Simulation summary

With LDA+U, we obtain for Cu2InAlO4 [P-3m1] a computed energy band gap of 0.99 eV.

With GGA-PBE, we obtain for Zn3As2 [Pn-3m] (at a pressure of 1.5 GPa) a computed energy band gap of 0.00 eV. When Zn3As2 (tetragonal) at ambient pressure is measured, the band gap is 0.93 eV (300 K).

Calculations on GaScYN3 [P3m1] with HSE yield a computed energy band gap of 1.82 eV.

With SCAN, we obtain for 4H-GeC (under biaxial strain of -2% in the (0001) plane) a computed energy band gap of 2.28 eV.

With HSEsol, we obtain for AlIn4P3Sb2 [Cm] a computed energy band gap of 0.49 eV.

Calculations on Al3InP2As2 [Pmm2] (at a pressure of 1.5 GPa) with BLYP yield a computed energy band gap of 1.41 eV.

With GW (G₀W₀@PBE), we obtain for FePI [Pmn21] ([010] axis strained by +2%, remaining dimensions unchanged) a computed energy band gap of 0.61 eV.

Calculations on h-BN (under biaxial strain of +1.5% in the (0001) plane) with HSE06@PBE yield a computed energy band gap of 4.65 eV. In the lab, unstrained BN (hexagonal, P63/mmc) shows a band gap of 6.5 eV (approximate).

Calculations on NbTiHf2N4 [Pmmm] (biaxially strained by +2% in the (100) plane, cell otherwise fixed) with RPBE yield a computed energy band gap of 0.00 eV.

With RPBE, we obtain for NiHfGe2 [Pmc21] (under biaxial strain of +0.5% in the (001) plane) a computed energy band gap of 0.00 eV.

Calculations on ordered In0.8Al0.2P [Cm] with GGA-PBEsol yield a computed energy band gap of 0.98 eV. In experiments on In0.8Al0.2P (P63mc), the band gap is 1.8 eV (nanostructure, 300 K, broad cathodoluminescence peak assigned to the shell).

Calculations on AlCuRbN2 [P-4m2] with r²SCAN yield a computed energy band gap of 0.00 eV.

With PBE+D3(BJ), we obtain for Ga4TeSe2S [P3m1] a computed energy band gap of 0.34 eV.

With GGA-PBEsol, we obtain for ZrHf2GeO8 [R3m] a computed energy band gap of 2.24 eV.

Calculations on In2Tl [P6/mmm] (fixed TlBi2 cell) with PBE+SOC yield a computed energy band gap of 0.00 eV.

Calculations on VNCl [Cmmm] (at 4 GPa) with HSE yield a computed energy band gap of 0.00 eV.